formula; symmetry; case; experimental value; functional; remark; ω_max(Γ) [cm^-1]
LaInTe; P4/nmm; -; -; r2SCAN; without LO-TO splitting; 149
LiNi₂IO₆; R3; -; -; HSE06; without LO-TO splitting; 715
strontium titanium oxide (SrTiO₃); R3̄; -; SrTiO3 (cubic perovskite, Pm-3m): highest zone-centre phonon = 546.1 cm⁻¹ (single crystal, 300 K, FTIR reflectivity); PBEsol; without LO-TO splitting; 689
barium tantalum niobium oxide (BaTaNbO₆); Cm; uniaxial [001] strain of +0.75%; -; r2SCAN; without LO-TO splitting; 849
In₃P₂As; I4̄m2; -; -; LDA; without LO-TO splitting; 324
Cd₃HgS₃Se; R3m; -; -; Stillinger-Weber (force field); without LO-TO splitting; 366
Ba₂NF; R3̄m; biaxially strained by +1.6% in the (0001) plane; -; PBEsol; without LO-TO splitting; 371
La3Si2N3O4; I-4m2; -; -; MACE-MPA-0 (machine-learned potential); without LO-TO splitting; 902
Nb₂TaRh intermetallic; P4/mmm; -; -; PET-OMat-S (machine-learned potential); without LO-TO splitting; 226
NaAgCdSnS₄; I4̄; -; -; MACE-MPA-0 (machine-learned potential); without LO-TO splitting; 310
francium lutetium selenide (FrLuSe₂); P6₃/mmc; -; -; r2SCAN; without LO-TO splitting; 194
LuMgTi4Co6; I4/mmm; -; -; r2SCAN; "doubtful; without LO-TO splitting"; 327